First-principles data

We ran HSE06@PBE on the (1 1 0) surface of stishovite (SiO2) (P42/mnm, No. 136) (8.9 Å film) and found that its CBM depth below vacuum is 3.42 eV. Experiment gives SiO2 (amorphous) an electron affinity of 0.9 eV (298 K).
When a neutral Au vacancy in YAuO2 (P63/mmc) (under -1.5% of biaxial strain in the (0001) plane, 32-atom cell, from the pure elements) is calculated with r2SCAN meta-GGA (remark: doubtful: it includes the strain energy of another functional's geometry), the E_f is 1.50 eV.
When Ga2SeS (C2/m, No. 12) is calculated with PET-MAD-S 1.6+D3(BJ) (machine-learned potential), the formation energy per atom is -0.76 eV per atom.
We ran PBE+D3(BJ) on Ba4HF3Cl4 (I-42m, No. 121) (remark: doubtful: it includes the strain energy of another functional's geometry) and found that its energy relative to the composition-weighted average of BaFCl and BaHCl in their P4/nmm forms is 0.346 meV/atom.
When the RhCo (11-20) surface (P-6m2, No. 187) (6.6 Å film) is calculated with RPBE, the net magnetization is 1.40 μ_B/atom.
When the (11-20) surface of TaWN2 (P3m1) (4.5 Å film) is calculated with DFT (PBE), the density of electronic states g(E) within roughly 0.2 eV on either side of the Fermi level is 0.357 states/eV per atom.
We ran DFT (PBEsol) on InAlN2 (Pna21, No. 33) and found that its calculated energy gap is 1.59 eV. In experiments on Al0.5In0.5N (alloy, wurtzite, P63mc), the optical gap is 2.56 eV (film, sputtered on sapphire, degenerate n-type 10^20-10^21 cm-3, Burstein-Moss shifted).
We ran DFT (PBE) on a neutral phosphorus vacancy in Al3PAs2 (P3m1, No. 156) (54-atom cell) (remark: doubtful) and found that its total spin magnetic moment of the cell is 0.500 Bohr magnetons and its largest single-site spin moment (m_max) is 0.030 Bohr magnetons.
When the TiSe (1 0 0) surface (Pnma, No. 62) (6.4 Å film) is calculated with RPBE (remark: doubtful: it includes the strain energy of another functional's geometry), the surface energy per unit area is 0.85 J/m2.
When rutile GeO2 (P42/mnm) is calculated with DFT (PBEsol), the cell volume per atom is 9.4 Å3/atom. Measurements on GeO2 (P42/mnm) find a volume of 9.20 Å³/atom (diffraction).
We ran r2SCAN meta-GGA on ScIn3C3 (P-6m2) and found that its density of electronic states g(E) within roughly 0.2 eV on either side of the Fermi level is 0.648 states/eV per atom.
We ran MACE-MPA-0 (machine-learned potential) on La4HfZr2O12 (R-3, No. 148) and found that its formation energy per atom is -3.62 eV per atom.
We ran DFT (PBEsol) on the (001) surface of ThGe2 (Cmcm) (7.9 Å film) and found that its vacuum work function is 3.70 eV.
When a lithium dopant on a magnesium site in CaMg2Bi2 (P-3m1, No. 164) (1 in 12) is calculated with PET-OMat-S (machine-learned potential), the substitution energy E_sub is -0.11 eV.
When Si3CGe2 (P3m1, No. 156) is calculated with DFT (PBE), the density of electronic states g(E) within roughly 0.2 eV on either side of the Fermi level is 0.127 states/eV per atom.
When a neutral phosphorus interstitial in cubic GaP (32-atom cell) is calculated with LAK, the total spin magnetic moment of the cell is 0.996 Bohr magnetons and the largest single-site spin moment (m_max) is 0.119 Bohr magnetons.
We ran SevenNet-l3i5 (machine-learned potential) on a platinum dopant on a cobalt site in TaCo2 (Fd-3m, No. 227) (1 in 16) and found that its substitution energy E_sub is -0.33 eV.
We ran r2SCAN meta-GGA on InGaPAs (Cm, No. 8) and found that its calculated energy gap is 0.71 eV.
When a sulfur dopant on a nitrogen site (site 2 of 8) in TiGe3Si2N8 (Pm, No. 6) (1 in 24) is calculated with DFT (PBE), the total spin magnetic moment of the cell is 1 Bohr magnetons and the largest single-site spin moment (m_max) is 0.426 Bohr magnetons.
When the Mg3Ru2 (0 0 1) surface (P4132, No. 213) (7.0 Å film) is calculated with DFT-LDA, the calculated energy gap is 0.00 eV.
We ran DFT (PBE) on the FeNiB2 (0 1 0) surface (P21/m, No. 11) (4.5 Å film) (remark: doubtful) and found that its density of electronic states g(E) within roughly 0.2 eV on either side of the Fermi level is 0.717 states/eV per atom.
When a silicon dopant on a gallium site (site 3 of 3) in InGa5N6 (R3, No. 146) (1 in 10) is calculated with MACE-MPA-0 (machine-learned potential), the substitution energy E_sub is -1.13 eV.
We ran r²SCAN+rVV10 on CoSn2 (I4/mcm) and found that its density of electronic states g(E) within roughly 0.2 eV on either side of the Fermi level is 0.437 states/eV per atom.
We ran DFT-LDA on portlandite (CaH2O2) and found that its calculated energy gap is 4.07 eV.
When the Ga4AlAs5 (11-20) surface (Cm, No. 8) (4.0 Å film) is calculated with HSE06@PBE, the CBM depth below vacuum is 3.38 eV.
When Cd3HgZnSe5 (Cm) is calculated with r2SCAN meta-GGA, the mean separation ⟨d⟩ between zinc and its 4 closest neighbors is 2.482 Å.
When the (0001) surface of hexagonal diamond (C) (6.2 Å film, hydrogen-capped) is calculated with DFT (PBEsol), the excess energy per unit surface area vs. the bulk and free H2 molecules is -0.975 J/m2.
We ran DFT (PBE) on a neutral Al vacancy (14-fold site) in IrCo2Ni3Al6 (I4/mmm) (24-atom cell) and found that its density of electronic states g(E) within roughly 0.4 eV on either side of the Fermi level is 0.509 states/eV per atom and its near-EF spin polarization is -0.68 %.
When the Ag3As (0001) surface (P63/mmc, No. 194) (4.8 Å film) is calculated with RPBE (remark: doubtful: it includes the strain energy of another functional's geometry), the surface energy per unit area is 0.41 J/m2.
We ran MACE-MPA-0 (machine-learned potential) on Pb substituting for Ti in rock-salt TiN (Fm-3m) (1 in 16) and found that its substitution energy E_sub is 8.33 eV.
When rhombohedral Bi (R-3m) is calculated with DFT (PBEsol) (remark: doubtful), the density of electronic states g(E) within roughly 0.2 eV on either side of the Fermi level is 0.074 states/eV per atom.
When cotunnite-type CaH2 (Pnma, No. 62) is calculated with AM05, the calculated energy gap is 2.83 eV.